## half-Heusler PtHfGe
PET-MAD-S 1.6 (machine-learned potential) results
remark: without LO-TO splitting
highest optical phonon frequency at Γ: 190 1/cm

## TlVOBr3Cl in P1
r2SCAN+rVV10 results
calculated band gap Eg: 0.48 eV

## InLa2Si in Amm2
PET-OMAD-S (machine-learned potential) results
remark: without LO-TO splitting
highest optical phonon frequency at Γ: 232 1/cm

## In4BiSb3 in P-43m
PET-OMAD-S (machine-learned potential) results
G_VRH: 19.95 GPa
Young's modulus (Voigt–Reuss–Hill average): 51.19 GPa
max. Γ phonon freq. (computed cell): 171.4 1/cm
formation energy referenced to the F-43m phases of InSb and InBi: 3.623 meV per atom
Poisson's ratio νH in the Hill approximation: 0.283
isotropic aggregate VP: 3.294 km s⁻¹

## BaRbSbCl6 in P312
PET-OMAD-S+D3(BJ) (machine-learned potential) results
remark: doubtful: it relaxed to a cell whose proportions differ from the given one's by over 8%
G_VRH: 3.97 GPa
Young's modulus (Voigt–Reuss–Hill average): 10.99 GPa
C11: 29.45 GPa
C12: 21.15 GPa
C13: 12.20 GPa
C33: 13.01 GPa

## SnGe7 in R3
GFN1-xTB (tight binding) results
calculated band gap Eg: 0.00 eV
measured: SnGe7 (alloy, Fd-3m): band gap 0.49 eV (film, 4 K, photoluminescence peak)

## Ti2HfS2Se4 in P3m1
r2SCAN+rVV10 results
lowest zone-centre optic mode frequency (negative when imaginary): 21.43 1/cm

## BaPbCu4O6 in C2/m
DFT (PBEsol) results
formation energy: -1.01 eV/atom

## ordered MgS0.5Se0.5 in I-42d
HSEsol results
calculated lowest direct band-gap energy E_dir: 3.821 eV

## ZrRhSb in F-43m
HSE06 hybrid DFT results
calculated band gap Eg: 1.54 eV

## Sc3Si in Pm-3m, on the lattice of Sc3Ga
TPSS results
electronic density of states near the Fermi level (within about 0.2 eV): 1.759 states/eV per atom
mean Fermi velocity ⟨vF⟩: 2.129 10⁵ m/s

## ZnHgCd2S4 in Pmm2
r2SCAN+SOC results
average volume per atom: 23.8 Å3/atom

## Ag3K2RbSb2 in R-3m
HLE16 results
⟨ε∞⟩: 5.758
long-wavelength refractive index n∞ averaged over polarisation directions: 2.400

## cubic MoPbO3
PET-OMat-S (machine-learned potential) results
max. Γ phonon freq. (computed cell): 734.5 1/cm

## ordered AlP0.6Sb0.4 in I-4m2
vdW-DF-C09 results
direction-averaged hole mass mh (harmonic mean): 0.258 mₑ

## BiSeCl in P63mc
vdW-DF-cx results
lowest zone-centre optic mode frequency (negative when imaginary): 24.59 1/cm